According to DFT-PBEsol, KReBr6 in No. 148 has a formation enthalpy of -0.8 eV/atom.
At the PET-OMAD-S (machine-learned potential) level, Hf4Nb4Mo in No. 139 (+2.4% strain applied along the [100] axis) shows an atomic volume of 19 A^3/atom.
Measurements on unstrained NiTiO3 (R-3) find a saturation moment per atom of 0.446 μB (in a saturating field, 1.5 K, pulsed-field magnetisation). At the DFT-PBEsol level, ilmenite-type nickel titanate (+2% strain applied along the [0001] axis) shows a total magnetic moment per atom of 0.4 μ_B/atom.
According to vdW-DF-cx, ordered Sn0.5Si0.5O2 in No. 149 ((0001) biaxial strain, ε = -1.5%) (remark: doubtful: the cell's symmetry or starting geometry may have kept it from a lower structure) has a computed E_g (direct) of 2.091 eV.
According to DFT-PBEsol, a 2D sheet of ordered PbS0.5Se0.5 (in-plane ε_xx = ε_yy = -1.6%) (remark: doubtful) has an electron affinity of 2.9 eV.
According to DFT-PBEsol, MoNi7 in No. 187 ((0001) biaxial strain, ε = +1%) has an atomic volume of 11 A^3/atom.
At the TPSS level, TaNbAsO7F in No. 38 (with the lattice vectors of TaNbSbO7F) shows an electronic DOS in a window of about ±0.4 eV centered on the Fermi energy of 0.206 states/eV per atom.
According to HSE06+D3, tetragonal CHN (at 1 GPa) has an atomic volume of 12 A^3/atom.
At the DFT-HSE06 level, CsNiRhCl6 in P-31m (+1.5% shear strain between [11-20] and [1-100]) shows a largest local spin magnetic moment μ_spin of 1.522 μB.
According to SevenNet-0 (machine-learned potential), Co2CuSn in No. 225 (remark: without LO-TO splitting) has a highest-frequency Γ mode without LO–TO splitting of 201 cm-1.
At the TASK level, BeNa2GeO4 in No. 82 shows a computed band gap of 6.3 eV.
At the DFT-r2SCAN level, Co3IrNi4 in No. 123 shows an electronic DOS in a window of about ±0.2 eV centered on the Fermi energy of 0.962 states/eV per atom, a spin polarisation of the electronic states near the Fermi level of -51.64 % and a largest local spin magnetic moment μ_spin of 1.980 μB.
At the SG4 level, WTaPd4 in No. 123 shows a single-crystal elastic constant C33 of 313.6 GPa, a single-crystal elastic constant C44 of 120.9 GPa, a Poisson's ratio (Hill) of 0.328, a longitudinal wave velocity of the polycrystalline aggregate of 4.848 km/s, a S-wave velocity of the polycrystalline material of 2.453 km/s and a θ_D from the mean sound velocity of 331.4 K.
At the MACE-MPA-0 (machine-learned potential) level, La18Ir3CoNi2 in No. 2 (at 6 GPa) shows an atomic volume of 28 A^3/atom.
At the LAK level, InB2N2As in Fmm2 (remark: doubtful: it includes the strain energy of another functional's geometry) shows a formation enthalpy of -0.3 eV/atom.
According to PET-OMat-S (machine-learned potential), Ni4CuSn2Sb in No. 139 (remark: without LO-TO splitting) has a highest-frequency Γ mode without LO–TO splitting of 227 cm-1.